R8 Si in R$\bar{3}$, +1% equibiaxial strain in (0001)
functional: PBE
remark: without LO-TO splitting
highest phonon wavenumber at q = 0 (without LO–TO splitting): 458 cm⁻¹
measured: unstrained Si (Fd-3m): highest zone-centre phonon 520 cm⁻¹ (Raman scattering)

B1 CdS, starting from the Pmmn structure
functional: PBE+D4
V/N: 20.0 Å3/atom
measured: CdS (F-43m): volume 24.81 Å³/atom (diffraction)

NbMoN2 in P-3m1
functional: PBEsol
N(E) within ~0.2 eV of E$_{F}$: 0.383 states/eV per atom

Na$_{2}$Fe$_{2}$Ge$_{2}$O$_{7}$ in Ama2
functional: PBE+U
cell length a: 14.21 Å
b-axis lattice constant: 9.852 Å
c lattice constant: 5.323 Å

GaAlSbBi in P3m1, +1.5% biaxial strain in the (0001) plane
functional: PET-OMat-S (machine-learned potential)
E(ε) − E(0): 4.009 meV per atom
mean in-plane normal stress in the tension-positive convention: 1.303 GPa

monoclinic HfO2 in P21/c
functional: WC
remark: doubtful: it includes the strain energy of another functional's geometry
ΔE vs. fluorite phase: -70.55 meV per atom

HfNF in F$\bar{4}$3m, uniaxially strained by -1.2% along [111]
functional: PBEsol
V/N: 11.2 Å3/atom

BiO2 in I41/amd
functional: PBEsol
V/N: 17.6 Å3/atom
measured: BiO2 (P21/m): volume 23.80 Å³/atom (298 K, diffraction)

TiWO$_{5}$ in I4mm, at 9 GPa
functional: HSE06
computed band gap: 2.18 eV

InGaPAs in Pmm2
functional: PBE
formation energy: -0.29 eV per atom

fluorite CaF$_{2}$, +2.25% shear deformation between [001] and [110]
functional: PBEsol
static ε$_{r}$: 8.0
measured: unstrained CaF2 (fluorite, Fm-3m): static permittivity 6.79 (radio frequency)

Y$_{2}$OSe$_{2}$, two-dimensional structure, in the Bi$_{2}$OSe$_{2}$ lattice
functional: optB88-vdW
CBM depth below vacuum: 4.58 eV

NaLaZr$_{2}$O$_{6}$ in Amm2
functional: PBEsol
V/N: 13.9 Å3/atom

In3GaO6 in R3, +1.6% biaxial strain in the (10-10) plane
functional: PBE
computed direct gap E$_{g}$,dir: 1.277 eV

Al$_{3}$NP$_{2}$ in P3m1
functional: PBE
formation energy: -0.59 eV per atom

Bi$_{2}$AlFeO$_{6}$ in Amm2
functional: PBE
formation energy: -1.62 eV per atom

α-cristobalite SiO2 in P41212
functional: PBE
static ε$_{r}$: 4.0
measured: static permittivity 3.81 (cristobalite, ceramic, microwave frequency)

Ge$_{3}$Si$_{11}$ in R3m, uniaxially strained by -1% along [0001]
functional: PBEsol
E(ε) − E(0): 1.152 meV per atom
σ (uniaxial, tension positive): -1.774 GPa

ScInN$_{2}$ in R$\bar{3}$m
functional: PBE
computed band gap: 1.87 eV

Mn2SeTe in P-6m2
functional: PBE
remark: not the ground state
avg. Fermi velocity v$_{F}$: 3.637 10⁵ m/s
spin polarisation near the Fermi level: 7.64 %
max. atomic spin moment m$_{s}$: 3.911 Bohr magnetons

Sn3SiO8 in C2/m, +0.5% biaxial strain in the (001) plane
functional: r2SCAN
hole conductivity effective mass (directional harmonic mean): 1.505 m0
E(ε) − E(0): 0.470 meV per atom
mean in-plane normal stress in the tension-positive convention: 1.665 GPa

PbCd$_{3}$Se$_{4}$ in Cm, -1.2% equibiaxial strain in (100)
functional: LDA
distance from Cd to its farthest first-shell neighbor: 2.779 Å
strain component in the direction normal to (100): 0.940 %

ZnGeO$_{3}$ in R3m, in the ZnSiO$_{3}$ lattice
functional: rev-vdW-DF2
N(E) within ~0.2 eV of E$_{F}$: 0.152 states/eV per atom

wurtzite MgTe in P63mc, -0.75% biaxial strain in the (0001) plane
functional: rSCAN
hole conductivity effective mass (directional harmonic mean): 0.503 m0

w-BN in P6$_{3}$mc
functional: LDA
electron effective mass m*: 0.41 m0

β-Sn in I4$_{1}$/amd
functional: r2SCAN
N(E) within ~0.2 eV of E$_{F}$: 0.448 states/eV per atom
avg. Fermi velocity v$_{F}$: 13.26 10⁵ m/s
E − E(P63/mmc): 107.9 meV per atom

In$_{2}$Ga$_{6}$Te$_{3}$Se$_{5}$ in P3m1, +2.4% shear deformation between [1$\bar{1}$00] and [0001]
functional: LDA
computed band gap: 0.29 eV

GaAlSb2 in Cm, +0.8% uniaxial strain along [001]
functional: r2SCAN+rVV10
hole conductivity effective mass (directional harmonic mean): 0.169 m0

Sn$_{5}$Ge$_{4}$Pb in R3m
functional: SevenNet-l3i5 (machine-learned potential)
remark: without LO-TO splitting
highest phonon wavenumber at q = 0 (without LO–TO splitting): 223 cm⁻¹

α-MnTe, uniaxially strained by -3% along [0001]
functional: LDA
computed band gap: 0.00 eV
measured: unstrained MnTe (P63/mmc): band gap 1.27 eV

Mg4Zn3O7 in R3m, at 4 GPa
functional: rigid-ion Morse (force field)
V/N: 9.1 Å3/atom

La11Ni4In9 in Cmmm, +2.25% shear strain between [001] and [010]
functional: vdW-DF-C09
N(E) within ~0.4 eV of E$_{F}$: 0.728 states/eV per atom